Simulation summary

| Formula | Symmetry | Case | measured | Functional | Remark | Result |
|---|---|---|---|---|---|---|
| ordered Hf0.75Zr0.25S1.75Te0.25 | #156 | Se substitutional on S (Se_S) (site 4 of 7), 1 in every 28 substituted | - | HISS | - | mean density of states in a window of roughly ±0.4 eV centred on EF 0.111 states/eV per atom |
| AlZnV4C2 | #187 | - | - | PET-OMat-S (machine-learned potential) | - | formation energy per atom -0.47 eV per atom |
| hafnium disulfide | - | As substitutional on S (As_S) in a sheet, 1 in every 24 substituted | - | DFT (PBEsol) | - | workfunction 6.18 eV |
| YSrF5 | #15 | Cl substitutional on F (Cl_F) (2-fold site), 1 in every 20 substituted | - | HSE06 hybrid DFT | - | cell length a 4.509 angstrom; b-axis lattice constant 15.72 angstrom; c-axis length 5.773 angstrom; mean distance between the dopant and its 2 nearest neighbours 2.684 angstrom; atomic volume change ΔΩ/Ω0 5.494 % |
| BaTiO3 | Amm2 | Ni substituting for Ti, 1 in 8 | undoped BaTiO3 (P4mm): band gap = 3.2 eV | r²SCAN0 | doubtful | calculated largest energy gap near the Fermi level 2.961 eV |
| Sn3Zr5S | #193 | neutral S vacancy (V_S), 36-atom host supercell | - | r2SCAN meta-GGA | - | mean outward displacement of first-shell atoms from the defect site -0.059 angstrom; greatest distance moved by any host atom 0.189 angstrom |
| Al2Ga3InMn6 | #8 | - | - | r2SCAN meta-GGA | - | mean density of states in a window of roughly ±0.4 eV centred on EF 0.586 states/eV per atom; degree of spin polarisation around EF -29.87 %; highest spin magnetic moment among all atomic sites 3.403 μ_B; energy relative to the composition-weighted average of Mn3Ga2Al and Mn3In2Al in their Cmmm forms 29.58 meV atom⁻¹ |
| rubidium triiodide(001) surface | #62 | film 14.7 angstroms in thickness | - | mBEEF | - | E_vac − E_VBM 6.64 eV |